With PBE0, we obtain for W2InCsO8 (P-3m1) a calculated band gap of 7.09 eV.
Calculations on HgSnS2 (P3m1) (uniaxially strained by +0.5% along [11-20]) with HSE06 yield a lattice constant a of 3.657 Å, a density of 5.204 g/cm³, a mean distance to the nearest neighbour of 2.834 Å, a shortest distance from Sn to its first shell of neighbours of 2.559 Å, a longest distance from Sn to its first shell of neighbours of 2.568 Å and a mean transverse strain of -0.118 %.
With PBEsol, we obtain for Zn2PbTe3 (Imm2) (lattice fixed to that of HgZn2Te3) a calculated smallest direct gap of 1.449 eV.
Calculations on SrGeSn2O6 (Imm2) with PBEsol yield a bulk modulus of 124 GPa.
Calculations on BaSrSi (P4_2/mmc) with r2SCAN (remark: without LO-TO splitting) yield a highest zone-center phonon frequency of 212 cm⁻¹.
With PBEsol, we obtain for W7Ta (P4/mmm) a bulk modulus of 309 GPa.
With HSE06, we obtain for Zn2PtCa (P4/mmm) (remark: without LO-TO splitting) a highest zone-center phonon frequency of 254 cm⁻¹.
Calculations on HgO (R3m) (lattice fixed to that of CdO) with LDA (VWN) yield a density of states within about 0.2 eV of the Fermi level of 0.109 states/eV per atom.
Calculations on Pb2SiS4 (Ama2) with PET-OMAD-S (machine-learned potential) yield a volume of 23.9 Å³ per atom. Experiment gives Pb2SiS4 (P21/c) a volume of 24.43 Å³/atom (diffraction).
Calculations on FrKF2 (R-3m) (-1.2% biaxial strain in the (0001) plane) with r²SCAN+SOC yield a volume of 23.4 Å³ per atom.
With PBEsol, we obtain for Ca2PCl (R-3m) (remark: without LO-TO splitting) a highest zone-center phonon frequency of 276 cm⁻¹.
With r2SCAN, we obtain for HfCu2Ba2SeS4 (C2/m) a highest zone-centre vibration of the computed cell of 320.1 cm⁻¹ and an energy of mixing from Ba2Cu2HfS5 and Ba2Cu2HfSe5 in the C2/m structure of 11.76 meV/atom.
With r2SCAN, we obtain for ScNaS2 (R3m) a volume of 20.4 Å³ per atom.
With PBEsol, we obtain for Ti2InTlO7 (C2) a hole mass (harmonic mean over directions) of 1.244 m_e, a shear modulus (Hill average) of 36.33 GPa, a Young's modulus (Hill average) of 99.24 GPa, a highest zone-centre vibration of the computed cell of 846.6 cm⁻¹, an energy of mixing from In2Ti2O7 and Tl2Ti2O7 in the C2/m structure of -0.433 meV/atom and a Poisson's ratio (Hill average) of 0.366.
With PBEsol, we obtain for GaGeSb (R-3m) an elastic Debye temperature of 259.9 K.
With r2SCAN, we obtain for PtPd5 (Cmmm) a density of 13.46 g/cm³, a mean distance to the nearest neighbour of 2.754 Å, a lattice constant a of 3.922 Å, a lattice constant b of 11.69 Å, a lattice constant c of 3.915 Å and a mean distance from the Pd site to its 12 nearest neighbours of 2.766 Å.